{"formula": "ordered Sn₀.₂Si₀.₈C", "sg": "P3m1", "case": "P = 6 GPa", "xc": "GW (G₀W₀@PBE)", "computed energy band gap [eV]": 1.2}
{"formula": "rock-salt lead monotelluride", "sg": "Fm3̄m", "case": "ε_biax = -0.5% in the (001) plane", "experiment": "unstrained PbTe (rock salt, Fm-3m): band gap = 0.19 eV (4 K, earlier experiment)", "xc": "PBE0@PBE", "computed energy band gap [eV]": 1.6}
{"formula": "HgMg₂S₃", "sg": "P6₃mc", "xc": "HSE06@PBE", "computed energy band gap [eV]": 2.0}
{"formula": "cubic perovskite lanthanum aluminum oxide", "case": "+1.5% [110] uniaxial strain", "experiment": "unstrained LaAlO3 (perovskite): band gap = 5.6 eV (d-state bandgap)", "xc": "PBE0@PBE", "computed energy band gap [eV]": 5.7}
{"formula": "LiPb2O6I", "sg": "Fm-3m", "xc": "HSE06@PBE", "computed energy band gap [eV]": 3.9}
{"formula": "ordered GaSe₀.₇₅S₀.₂₅", "sg": "P3m1", "case": "+1% [11̄00] uniaxial strain", "xc": "HSE06@PBE", "computed energy band gap [eV]": 1.5}
{"formula": "wurtzite indium monoarsenide", "experiment": "InAs (wurtzite, P63mc): band gap = 0.48 eV (nanostructure, 10 K, polarized photocurrent spectroscopy)", "xc": "B3LYP", "remark": "doubtful: the run may have ended in a false, metastable or unconverged electronic or spin state", "computed energy band gap [eV]": 0.0}
{"formula": "GeCSe4", "sg": "Cc", "case": "+1.12% shear strain between [100] and [010]", "xc": "HSE06@PBE", "computed energy band gap [eV]": 2.0}
{"formula": "Zr10Al3P3", "sg": "P-62m", "xc": "DFT-PBE", "computed energy band gap [eV]": 0.0}
{"formula": "PdSe2", "sg": "Pa-3", "case": "+1.5% biaxial strain in the (110) plane, other dimensions held", "experiment": "unstrained PdSe2 (layered pentagonal, Pbca): band gap = 0.49 eV (300 K, photoconductor spectral response)", "xc": "DFT-r2SCAN", "computed energy band gap [eV]": 0.0}
{"formula": "cinnabar-type HgSe", "sg": "P3221", "case": "on the lattice of HgS", "experiment": "unstrained HgSe (F-43m): band gap = 0.0 eV (zero-gap material)", "xc": "DFT (LDA)", "computed energy band gap [eV]": 0.5}
{"formula": "Ba₂CuSe₃", "sg": "P6̄", "case": "P = 4.5 GPa", "xc": "r2SCAN+SOC", "computed energy band gap [eV]": 0.0}
{"formula": "indium metal (In)", "sg": "P6/mmm", "experiment": "In (I4/mmm): band gap = 0 eV (a metal, no gap)", "xc": "TPSS", "computed energy band gap [eV]": 0.0}
{"formula": "TiSiC₂", "sg": "P6₃mc", "xc": "DFT-HSE06", "computed energy band gap [eV]": 1.6}
{"formula": "antifluorite dirubidium oxide", "sg": "Fm3̄m", "xc": "GW (G₀W₀@PBE)", "computed energy band gap [eV]": 2.7}
{"formula": "ordered Hf₀.₅Zr₀.₅O₂", "sg": "Pc", "case": "+0.75% [001] uniaxial strain", "xc": "DFT-PBEsol", "computed energy band gap [eV]": 3.7}
{"formula": "alpha-cristobalite-like carbon dioxide", "xc": "DFT-PBE", "computed energy band gap [eV]": 6.7}
{"formula": "K₂CdSe₂O₆", "sg": "R3̄m", "case": "ε_biax = +0.5% in the (0001) plane", "experiment": "unstrained K2CdSe2O6 (R-3m): band gap = 4.77 eV (powder, UV-vis diffuse reflectance)", "xc": "DFT-PBE", "computed energy band gap [eV]": 3.5}
{"formula": "Cd₄S₂SeTe", "sg": "Cm", "case": "-3% (001) biaxial strain, out-of-plane dimension fixed", "xc": "vdW-DF-cx", "computed energy band gap [eV]": 0.4}
{"formula": "WHfC2", "sg": "P-6m2", "xc": "DFT-PBEsol", "computed energy band gap [eV]": 0.0}
{"formula": "ordered Ge₀.₂₅Si₀.₇₅O₂", "sg": "C2", "case": "ε_biax = -1% in the (001) plane", "xc": "HSE06@PBE", "computed energy band gap [eV]": 6.6}
{"formula": "TiNi3Al8", "sg": "C222", "xc": "DFT-PBEsol", "computed energy band gap [eV]": 0.0}
{"formula": "ZrTiN₂I₂", "sg": "Pmm2", "xc": "optB88-vdW", "computed energy band gap [eV]": 0.4}
{"formula": "PbFBr", "sg": "P4/nmm", "xc": "HSE06@PBE", "computed energy band gap [eV]": 3.4}